Computed values

formula	space group	system	functional	remark	result	observed
Sn₃ZrS₆Se₂	No. 12	-	r2SCAN	-	mean Zr-site bond distance (CN = 6) 2.636 Å	-
LaHI₂	No. 160	-	optB88-vdW	-	elastic stiffness c44 6.68 GPa; Voigt-Reuss-Hill Poisson ratio ν_VRH 0.249	-
ordered Ga₀.₈₇₅Al₀.₁₂₅S	No. 156	-1% [112̄0] uniaxial strain	r2SCAN+D3(BJ)	-	mean atomic volume 21 A^3/atom	-
ordered Ba₀.₅Sr₀.₅PtGa	No. 164	-	PBEsol	-	mean atomic volume 24 A^3/atom	-
cubic perovskite strontium metasilicate	-	under 10 GPa	HSE06	-	computed minimum vertical band gap 6.096 eV	-
manganese tetrathiomolybdate	No. 10	-	rVV10	doubtful: the cell and its end members may not have kept one structure	MnS₂–MoS₂ mixing energy (R3̄m endmembers as reference) 50.12 meV atom⁻¹	-
Ce₂N₂Se	No. 164	(0001) in-plane biaxial strain of -1%	PBEsol	-	mean atomic volume 18 A^3/atom	-
H₂AsPZrO₆	No. 143	-	HISS	doubtful: it includes the strain energy of another functional's geometry	H₂P₂ZrO₆–H₂As₂ZrO₆ mixing energy (P3̄ endmembers as reference) 1.787 meV atom⁻¹	-
NbTa2	Fd-3m	-	r2SCAN	-	mean atomic volume 19 A^3/atom	-
SnThK₂S₄	No. 10	-	HSE06	-	density 4.106 g/cm^3; avg. NN distance rNN 2.912 Å; lattice parameter a 7.350 Å; lattice constant b 4.210 Å; length of lattice vector c 7.658 Å; β angle of the conventional unit cell 108.0 °	-
ordered Zn₀.₂₅Cd₀.₇₅S	No. 121	-	r2SCAN	-	computed minimum vertical band gap 1.731 eV	-
beta-cristobalite-type germanium dioxide	No. 122	(001) in-plane biaxial strain of +1%	PBEsol	without LO-TO splitting	ω_max(Γ) 909 1/cm	unstrained GeO2 (rutile, P42/mnm): highest zone-centre phonon 870 cm⁻¹ (B2g Raman)
SnHfSe₄	No. 10	using the HfTiSe₄ cell parameters	vdW-DF2	-	DOS within ~0.2 eV of EF 0.309 states/eV per atom	-
SnSeTe	P-3m1	+1.5% biaxial strain in the (0001) plane	LDA	-	mean atomic volume 26 A^3/atom	-
Au₄MnHf	No. 123	under 16 GPa	HSE12s	-	DOS within ~0.2 eV of EF 0.247 states/eV per atom; electron spin polarization in an energy window around EF 18.28 %; largest on-site spin moment 4.522 Bohr magnetons	-
AgZn	No. 129	-	HSE06	doubtful: it includes the strain energy of another functional's geometry	ΔHf 0.0 eV atom⁻¹	AgZn (β-brass (B2), Pm-3m): formation enthalpy -6.27 kJ/mol (298 K)
CaPbHf2O6	Imm2	-	r2SCAN	-	direction-averaged hole mass mh (harmonic mean) 1.725 m_e	-
rhombohedral zinc indium sulfide	-	-	HSE06+D3(BJ)	-	computed energy gap 1.2 eV	band gap 2.86 eV (single crystal, optical absorption at room temperature)
Rh₂MgCaN₂	No. 69	-	TPSS	-	computed energy gap 0.0 eV	-
Mg2CdZnO4	P-4m2	-	r2SCAN	-	average electron effective mass 0.29 m_e	-
Mg₄SrRb	No. 216	using the BaSrMg₄ cell parameters	r2SCAN	doubtful	DOS within ~0.2 eV of EF 0.768 states/eV per atom	-
WGeSi	No. 12	-	PBEsol	-	S-wave velocity of the polycrystalline material 3.960 km/s; Debye temperature derived from elastic moduli 537.1 K	-
ordered Al₀.₅In₀.₅Zr₂C	No. 187	-	PBEsol	-	frequency of the lowest Γ-point optical mode (negative values denote imaginary frequencies) 64.60 1/cm; phonon-limited in-plane resistivity ρab at 300 K 12.51 micro-ohm cm; phonon-induced electrical resistivity in the c direction at 300 K 71.01 micro-ohm cm; dimensionless electron–phonon coupling λel-ph 0.202; electron mean free path at 300 K 12.11 nm	-
Al₄CoRu₂	No. 166	-2% [112̄0] uniaxial strain	r2SCAN	-	DOS within ~0.2 eV of EF 0.493 states/eV per atom; energy difference ΔE with respect to the unstrained lattice 3.556 meV atom⁻¹; longitudinal stress in uniaxial tension (+) or compression (−) -3.940 GPa	-
GaPtZrLi	No. 216	(001) in-plane biaxial strain of +3%	optB88-vdW	-	computed minimum vertical band gap 1.516 eV	-
NbFr₂SeCl₅	No. 107	+1.5% [001] uniaxial strain	PBEsol	-	frequency of the lowest Γ-point optical mode (negative values denote imaginary frequencies) 32.49 1/cm; average high-frequency dielectric constant 3.589; mean long-wavelength refractive index 1.894; double refraction (ne − no) 0.088	-
SbTeSe₄	No. 10	-	LDA	-	mean atomic volume 25 A^3/atom	-
NbSi4C5	I-4m2	-	MS2	-	DOS within ~0.2 eV of EF 0.276 states/eV per atom	-
ordered GaAs₀.₂Sb₀.₈	No. 119	-	PBEsol	-	GH 31.81 GPa; Hill Young's modulus EH 79.78 GPa; elastic stiffness c11 100.9 GPa; elastic stiffness c12 22.65 GPa; elastic stiffness c13 39.00 GPa; elastic stiffness c33 83.46 GPa	-
AgPN₂	No. 122	under 4 GPa	HSE06	-	computed minimum vertical band gap 4.285 eV	-
TiWGeSi₃	No. 123	-	PBEsol	-	DOS within ~0.4 eV of EF 0.347 states/eV per atom; GH 139.1 GPa; Hill Young's modulus EH 330.7 GPa; elastic stiffness c11 287.0 GPa; elastic stiffness c12 146.8 GPa; elastic stiffness c13 92.22 GPa	-
ThZnN₂	No. 59	-	r2SCAN	-	mean atomic volume 15 A^3/atom	-